DFT results

PtAu4 [I4/m]; r2SCAN; volume 17 Å³/atom
ordered LiCl0.75Br0.25 [Pm-3m], (001) biaxial strain, ε = +1.2%; PET-OMat-S (machine-learned potential); volume 18 Å³/atom
ScZr2Mg [I-4m2]; LDA; volume 21 Å³/atom
Ti2VAlC2 [P3m1]; PBEsol; volume 12 Å³/atom
Hf4AuGeC2 [P-6m2]; PBEsol; volume 16 Å³/atom
V6RuMo [P4/mmm]; LDA; volume 13 Å³/atom
ordered Zr0.25Ti0.75Si [Cm], +2% [100] uniaxial strain; r2SCAN; volume 16 Å³/atom
CsK2InCl6 [R-3]; PBEsol; volume 34 Å³/atom
ordered Ti2Mo0.5W0.5Al3 [C2/m], +1.6% [010] uniaxial strain; r2SCAN+SOC; volume 16 Å³/atom
ordered Sn0.5Ge0.5O2 [I-4m2]; r2SCAN; volume 12 Å³/atom
lime (CaO), pressurized to 8 GPa; rigid-ion Morse (force field); volume 13 Å³/atom; vs expt.: CaO (Fm-3m) at ambient pressure: volume 13.94 Å³/atom (298 K, diffraction)
ordered Sc0.75Ga0.25N [I4/mmm], pressurized to 5 GPa; PET-OMat-S+D3(BJ) (machine-learned potential); volume 11 Å³/atom
As4Se3 [R-3m], at 1.5 GPa; HSE06+D3(BJ); volume 21 Å³/atom
ordered Ba0.5Sr0.5F2 [P4/nmm], m/n superlattice, m = 2, n = 2; PBEsol; volume 18 Å³/atom
Ge2Si5C [Amm2]; PET-MAD-S 1.6 (machine-learned potential); volume 18 Å³/atom
Li4OBr2 [I4/mmm]; HSE06; volume 15 Å³/atom
AcGaF6 [R-3m], pressurized to 8 GPa; HSE06; volume 12 Å³/atom
NbAs [I41md]; PET-OMAD-S (machine-learned potential); volume 17 Å³/atom; vs expt.: volume 17.39 Å³/atom (diffraction)
wurtzite CdSe, (10-10) biaxial strain, ε = -1%; PBEsol+D3(BJ); volume 27 Å³/atom; vs expt.: unstrained CdSe (P63mc): volume 28.05 Å³/atom (diffraction)
YRh [P63/mmc]; LDA; volume 21 Å³/atom; vs expt.: YRh (Pm-3m): volume 19.77 Å³/atom (diffraction)
PbO2 [Pnnm]; MS1; volume 14 Å³/atom; vs expt.: PbO2 (P42/mnm): volume 13.87 Å³/atom (diffraction)
rock-salt TaC [Fm-3m]; AM05; volume 11 Å³/atom; vs expt.: volume 11.04 Å³/atom (diffraction)
ordered ZnSe0.8Te0.2 [I-4m2], (100) biaxial strain, ε = -2%; PET-OMAD-S+D3(BJ) (machine-learned potential); volume 22 Å³/atom
Sr2OI2 [Ibam]; r2SCAN; volume 32 Å³/atom; vs expt.: volume 31.09 Å³/atom (173 K, diffraction)
Sr2CaSbBrCl2 [P4/mmm]; PBEsol; volume 34 Å³/atom
CoFe8 [I4/mmm]; r2SCAN+rVV10; volume 10 Å³/atom
NaBeP [P4/nmm]; LDA; volume 15 Å³/atom
Mo3Al2Si4 [C2]; PBEsol; volume 14 Å³/atom
LiZn2InSe4 [I-42m]; MACE-MPA-0 (machine-learned potential); volume 25 Å³/atom
Sb2OS2 [Cmc21]; BEEF-vdW; volume 22 Å³/atom; vs expt.: Sb2OS2 (P-1): volume 22.01 Å³/atom (diffraction)
RbNaHgF6 [P312]; PBEsol; volume 19 Å³/atom
BaAu2In [R-3m]; MS1; volume 28 Å³/atom